Compound  Space group  Case  experiment  Functional  Cell volume per atom [A^3/atom]
Ta3Mo4  R3m  -  -  r2SCAN  16.6
aluminum arsenate  P21  -  AlAsO4 (P3121): volume 13.68 Å³/atom (diffraction)  MACE-MPA-0 (machine-learned potential)  17.0
neptunium ruthenium germanide (NpRu2Ge2)  I4/mmm  -  -  LDA  16.8
Mn7Co intermetallic  R-3m  -  -  PBEsol  10.8
Al10N8AsP  C222  -  -  PBEsol  12.2
Ba2GeTe4  P21/m  -  -  PET-OMat-S (machine-learned potential)  39.6
strontium orthovanadate  C2  +1.6% (001) biaxial strain  unstrained Sr3V2O8 (R-3m): volume 14.10 Å³/atom (diffraction)  PET-OMAD-S+D3(BJ) (machine-learned potential)  13.7
tin arsenide (Sn3As4)  P-43m  under 1 GPa  -  LDA  25.6
mercury sulfide  P63/mmc  -  HgS (F-43m): volume 25.05 Å³/atom (diffraction)  vdW-DF-cx  21.2
Fe3Ir4 intermetallic  I4/mmm  -  -  MACE-MPA-0 (machine-learned potential)  13.4
GeSi7  Cm  +0.8% (010) biaxial strain  -  r2SCAN  20.7
chromium monoboride  P63/mmc  -  CrB (Cmcm): volume 8.55 Å³/atom (diffraction)  MACE-MPA-0 (machine-learned potential)  9.0
Al5NAs2Sb2  R3m  -  -  rVV10  23.6
ZrTe5  Cmcm  -0.75% uniaxial strain along [001]  -  r2SCAN+D3(BJ)  33.6
Fe5Al6  Immm  +0.5% biaxial strain in the (010) plane  -  PET-OMat-S (machine-learned potential)  13.0
TaSTe  F-43m  -  -  PBEsol  23.7